optB88-vdW gives Cd3Hg3Se2Te4 (space group C222) a calculated energy band gap of 0.00 eV.

DD-PBE0 predicts that K2MoOBr5 (space group I4mm) has a calculated energy band gap of 3.40 eV.

LMBJ gives Si2CN4 (space group Aea2) (uniaxially strained by +1.2% along [100]) a calculated energy band gap of 5.99 eV.

evGW@r2SCAN gives wurtzite InAs (space group P6_3mc) a calculated energy band gap of 0.31 eV. In experiments on InAs (wurtzite, P63mc), the band gap is 0.48 eV (nanostructure, 10 K, polarized photocurrent spectroscopy).